When GaRu (Pm-3m) is measured, the volume is 13.64 Å³/atom (diffraction). r2SCAN predicts that B2 GaRu [Pm-3m] has an average volume per atom of 13.5 Å³/atom.

r²SCAN+rVV10 gives Cu3VP2 [P21/m] an average volume per atom of 13.1 Å³/atom.